First-principles data

compound & symmetry & system & theory & remark & result & expt. \\
\hline
tetragonal MnCaSrSeO$_{6}$ & I$\bar{4}$ & - & GGA-PBEsol & not the ground state; doubtful: the cell and its end members may not have kept one structure & mixing energy relative to Sr$_{2}$MnSeO$_{6}$ and Ca$_{2}$MnSeO$_{6}$ in the I4/m structure 5.252 meV atom⁻¹ & - \\
cubic Cd$_{8}$PdNi$_{3}$ & Pm$\bar{3}$m & - & WC & doubtful & DOS near E$_{F}$ (about ±0.4 eV) 0.454 states/eV per atom & - \\
rhombohedral ordered In$_{0.75}$Ga$_{0.25}$Se$_{0.5}$S$_{0.5}$ & R3m & (0001) biaxial strain, ε$_{∥}$ = +2%, ε$_{⊥}$ = 0 & PBEsol+D3 & - & energy relative to the unstrained structure 6.779 meV atom⁻¹; average in-plane normal stress (+ tensile, − compressive) 1.982 GPa & - \\
tetragonal AgCdZrHf & P4mm & - & GGA-PBEsol & - & single-crystal elastic constant C13 98.95 GPa; single-crystal elastic constant C33 131.4 GPa; single-crystal elastic constant C44 71.51 GPa; directionally averaged bare plasma frequency 4.062 eV; free-carrier plasma energy in the ab plane 3.986 eV; Drude plasma frequency for light polarized along c 4.210 eV & - \\
trigonal CoFe$_{2}$ & P$\bar{3}$m1 & ε$_{biax}$ = -3% in the (0001) plane & r²SCAN & - & total magnetic moment per atom 2.38 Bohr magnetons per atom & - \\
rhombohedral In$_{3}$ScZn$_{2}$O$_{8}$ & R$\bar{3}$m & - & GGA-PBEsol & - & single-crystal elastic constant C13 103.5 GPa; single-crystal elastic constant C33 234.1 GPa; single-crystal elastic constant C44 57.66 GPa; ν (Hill average) 0.321; longitudinal acoustic velocity (polycrystalline average) 6.165 km/s; transverse sound velocity v$_{t}$ of the polycrystalline aggregate 3.168 km/s & - \\
orthorhombic In$_{2}$Fe & Fmmm & at the lattice parameters of FeSn$_{2}$ & r²SCAN & - & DOS near E$_{F}$ (about ±0.4 eV) 0.486 states/eV per atom; highest zone-center phonon frequency of the computed cell 221.0 1/cm; max. atomic spin moment m$_{s}$ 2.635 μ_B & - \\
hexagonal AlAgO$_{2}$ & P6$_{3}$/mmc & - & OFR2 & - & atomic volume 11.0 Å³ per atom & volume 11.09 Å³/atom (diffraction) \\